Task: estimate the rev-vdW-DF2 result for h-BN in P63/mmc (-1% uniaxial strain along [11-20]).
Answer: cell parameter along the c axis 6.581 angstrom, calculated density 2.310 g/cm3, avg. NN distance r_NN 1.442 angstrom, shortest N nearest-neighbour distance 1.442 angstrom, longest N bond length in the first coordination shell 1.450 angstrom and mean transverse strain ε_trans 0.085 %
Experimentally, unstrained BN (hexagonal (layered), P63/mmc) has a = 2.504, c = 6.661 Å. Experimentally, unstrained BN (hexagonal, P63/mmc) has a density of 2.29 g/cm³.

Task: estimate the optB86b-vdW result for Cd2MgO4Sn in Amm2 (uniaxial strain ∥ [010]: +1%).
Answer: directionally averaged hole effective mass (harmonic mean) 0.673 m0

Q: What does PBE give for ordered MgS0.5Se0.5 in P4/mmm?
A: The conduction-band effective mass is 0.31 m0.

Q: What does rev-vdW-DF2 give for GaO3Sc in P6_3/mmc ((11-20) in-plane biaxial strain of -1.2%)?
A: The theoretical VBM–CBM gap is 2.99 eV.

Task: estimate the PBEsol result for ZrS2 in Pca21.
Answer: energy difference ΔE with respect to the P21/c phase 37.44 meV per atom

Q: What does PBEsol give for Al2O6PbSn in R32?
A: The D(E) averaged from about 0.2 eV below to about 0.2 eV above E_F is 0.066 states/eV per atom.

Q: What does PBEsol give for ordered W0.5Mo0.5N in P6_3/mmc?
A: The incompressibility is 398 GPa.

Q: What does optB88-vdW give for InGaAsSb in I-4m2 (remark: doubtful: it includes the strain energy of another functional's geometry)?
A: The ΔE vs. Pmm2 order is 3.755 meV per atom.

Q: What does PBEsol give for B2 ruthenium monoaluminide in Pm-3m ((111) in-plane biaxial strain of -1.5%)?
A: The length of lattice vector a is 2.957 angstrom, the calculated density is 8.230 g/cm3, the avg. NN distance r_NN is 2.546 angstrom, the shortest Al nearest-neighbour distance is 2.546 angstrom, the longest Al bond length in the first coordination shell is 2.604 angstrom and the lattice strain Δd/d_0 of the (111) planes is 1.046 %.
In the lab, unstrained RuAl (Pm-3m) shows a = 2.992 Å (quoted from Fleischer et al.). In the lab, unstrained RuAl (CsCl type (B2), Pm-3m) shows a density of 7.87 g/cm³ (theoretical density).

Q: What does r2SCAN+rVV10 give for tin(IV) sulfide in P6_3/mmc?
A: The volume per atom is 22.7 Å3/atom.

Task: estimate the PET-MAD-S 1.6 (machine-learned potential) result for ordered Hf0.5Ti0.5N in C2/m.
Answer: ΔH_f -1.95 eV atom⁻¹

Task: estimate the r2SCAN result for Ti2CSn MAX phase in P63/mmc.
Answer: volume per atom 14.9 Å3/atom

Task: estimate the PBEsol result for CdO6Ti2Zn in R3 ((0001) in-plane biaxial strain of +0.5%).
Answer: lattice strain Δd/d_0 of the (0001) planes -0.474 %

Q: What does non-SCC DFTB (tight binding) give for SiO2 in Fddd (+1% uniaxial strain along [100])?
A: The volume per atom is 13.1 Å3/atom.
In the lab, unstrained SiO2 (P3221) shows a volume of 12.55 Å³/atom (diffraction).

Task: estimate the PET-OMat-S (machine-learned potential) result for lead zirconate titanate 50/50 in Amm2 (uniaxial strain ∥ [010]: +1%).
Answer: volume per atom 14.3 Å3/atom

Task: estimate the PBE result for MoSi6VW in Fmm2.
Answer: ΔH_f -0.42 eV atom⁻¹

Q: What does PBEsol give for Ge3Si3N8 in P-6 (-0.5% uniaxial strain along [0001]) (remark: without LO-TO splitting)?
A: The ω_max(Γ) is 980 cm^-1.

Q: What does PBE give for AlAs3Ga4Sb2 in Cm ((001) in-plane biaxial strain of -0.8%)?
A: The longest Al bond length in the first coordination shell is 2.679 angstrom and the lattice strain Δd/d_0 of the (001) planes is 0.562 %.

Task: estimate the GW (G0W0@LDA) result for cubic potassium tantalum oxide (ε_biax = +2.4% in the (111) plane, all other strains zero).
Answer: theoretical VBM–CBM gap 3.34 eV
Experimentally, unstrained KTaO3 (Pm-3m) has a band gap of 3.6 eV (powder, diffuse reflectance absorption spectroscopy).

Q: What does PBE0@PBE give for HfSeS in P-3m1?
A: The theoretical minimum direct band gap is 2.555 eV.

Q: What does r2SCAN+D3(BJ) give for trigonal Se in P3221 (at 6 GPa)?
A: The lowest optical-branch frequency at the BZ center (negative for an imaginary mode) is 148.1 cm^-1.

Task: estimate the PBEsol result for AsLuSb in C2.
Answer: D(E) averaged from about 0.4 eV below to about 0.4 eV above E_F 0.277 states/eV per atom

Task: estimate the PBE result for Mg3Al2N4 in C2/c (+3% uniaxial strain along [001]).
Answer: theoretical minimum direct band gap 2.525 eV

Task: estimate the PBEsol result for Al2LaO6Pb in R32.
Answer: calculated density 7.645 g/cm3, avg. NN distance r_NN 2.003 angstrom, length of lattice vector a 5.353 angstrom, cell parameter along the c axis 13.02 angstrom and avg. NN distance at the Al site (6 neighbors) 1.911 angstrom